When Ga₂S₂Se (P3̄m1, trigonal) (0.5 GPa) is calculated with PBE, the calculated Eg is 0.00 eV.
When LuNbO₄ (Cmmm, orthorhombic) is calculated with HSE06@PBE, the calculated Eg is 4.29 eV.
We ran PBE on Zn2SnS2Se (Imm2) and found that its calculated Eg is 0.00 eV.
We ran HSE03 on PtSe (P4₂/m, tetragonal) and found that its calculated Eg is 0.78 eV.
We ran PBEsol on Al₂NAs (Pm, monoclinic) (using the Ga₂NAs cell parameters) and found that its calculated Eg is 0.00 eV.
We ran PBE on MnFe2CoB2 (Cm) (+0.8% biaxial strain in the (001) plane) and found that its calculated Eg is 0.00 eV.
We ran LDA on wurtzite InP (P6₃mc, hexagonal) (ε_[0001] = +3.6%, uniaxial) and found that its calculated Eg is 0.27 eV. Measurements on InP (P63mc) find a band gap of 1.42 eV (nanostructure, 300 K, photoluminescence).
We ran PBE on ordered GaTe₀.₅Se₀.₅ (Fmmm, orthorhombic) (remark: doubtful: the gap is so narrow that the bands may be crossed or inverted) and found that its calculated Eg is 0.03 eV. When GaTe0.5Se0.5 (alloy, monoclinic, C2/m) is measured, the band gap is 1.8 eV (nanostructure, photoluminescence).
We ran PBE on ordered Sn₀.₂₅Si₀.₂₅Ge₀.₅ (P4̄m2, tetragonal) (uniaxial strain ∥ [001]: +3.6%, transverse dimensions constant) and found that its calculated Eg is 0.00 eV.
When In₂AlP₃ (P3m1, trigonal) is calculated with GW (G0W0@PBE), the calculated Eg is 1.77 eV.
When PbCl₂ (P3m1, trigonal) is calculated with r2SCAN+rVV10, the calculated Eg is 3.12 eV. In the lab, PbCl2 (Pnma) shows a band gap of 4.86 eV (probably a direct gap, at an unstated temperature, from optical spectra, on microcrystals embedded in NaCl).
When CdCl₂ (R3̄m, rhombohedral) (uniaxial strain ∥ [11̄00]: +1.5%, transverse dimensions constant) is calculated with HSE06@PBE, the calculated Eg is 4.67 eV. As measured, unstrained CdCl2 (R-3m) has a band gap of 6.4 eV (single crystal, near-normal-incidence reflectance).
When BaSrZrSnO₆ (F4̄3m, cubic) ((001) plane strained biaxially by -0.8%) is calculated with mBJ, the calculated Eg is 5.51 eV.
When Si₃GeSn₂ (I4̄m2, tetragonal) (+2.25% shear, axes [001] and [110]) is calculated with vdW-DF, the calculated Eg is 0.34 eV.
We ran HSE06@PBE on Cd₂Bi₂S₄IBr (Cm, monoclinic) ((001) plane strained biaxially by +2.4%) and found that its calculated Eg is 2.40 eV.
When GaAl3As3Sb (Cm) (+3% shear strain between [001] and [010]) is calculated with HSE06@PBE, the calculated Eg is 1.45 eV.
We ran LDA on Ag2Cu3Se4 (P-43m) (-1.6% biaxial strain in the (001) plane) and found that its calculated Eg is 0.00 eV.
When ordered Ta₀.₅Nb₀.₅P (Imm2, orthorhombic) (ε_[010] = +1.5%, uniaxial) is calculated with HSE06, the calculated Eg is 0.00 eV.
We ran HSE06@PBE on ordered SnS₀.₅Se₁.₅ (P2/m, monoclinic) ((001) plane strained biaxially by +3.6%) and found that its calculated Eg is 0.68 eV.
We ran HSE06 on Pb2ZrHfO6 (P4mm) and found that its calculated Eg is 3.25 eV.
When GaAl₂P₃ (P3m1, trigonal) (-1.5% biaxial (112̄0) strain at constant perpendicular cell length) is calculated with HSE06@PBE, the calculated Eg is 2.11 eV.
When zinc-blende BP (F-43m) is calculated with HSE06, the calculated Eg is 2.01 eV. Experiment gives BP (F-43m) a band gap of 2.02 eV.
When CdGaS₂Cl (P2/m, monoclinic) is calculated with GW (G0W0@PBEsol), the calculated Eg is 1.63 eV.
When cubic LaAlO3 (Pm-3m) (-0.75% biaxial strain in the (001) plane) is calculated with HSE06@PBE, the calculated Eg is 5.01 eV. Experiment gives unstrained LaAlO3 (perovskite) a band gap of 5.6 eV (d-state bandgap).
We ran rev-vdW-DF2 on anatase-type ZrO₂ (I4₁/amd, tetragonal) and found that its calculated Eg is 3.89 eV. Measurements on ZrO2 (P21/c) find a band gap of 5.5 eV.
We ran PBEsol on α′-Ag3In (Pm-3m) and found that its calculated Eg is 0.00 eV.
When CdMnTe2 (Cm) (+1.5% uniaxial strain along [100]) is calculated with HSE06, the calculated Eg is 2.22 eV. In experiments on unstrained CdMnTe2 (alloy, F-43m), the band gap is 2.1 eV (293 K, optical absorption edge).
When ordered Ta₀.₂₅Nb₀.₇₅N (C2, monoclinic) (+2.25% shear, axes [100] and [001]) is calculated with GW (G0W0@PBE), the calculated Eg is 0.65 eV.
When TiO₂(B) (C2/m, monoclinic) ((001) plane strained biaxially by -1%) is calculated with PBE, the calculated Eg is 2.79 eV. In experiments on TiO2 (TiO2 (B), C2/m), the band gap is 3.0 eV (n-type).
We ran PBEsol on Ti₃TaCo₁₂ (R3̄m, rhombohedral) and found that its calculated Eg is 0.00 eV.
We ran GW (G0W0@PBE) on ordered In₀.₅Al₀.₅Sb (P3m1, trigonal) (ε_[112̄0] = -1%, uniaxial) and found that its calculated Eg is 0.90 eV.
We ran PBEsol on WC-type NbN (+2.4% shear, axes [11̄00] and [112̄0]) and found that its calculated Eg is 0.00 eV. In the lab, unstrained NbN (phase not stated) shows a band gap of 0 eV (a metal, no gap).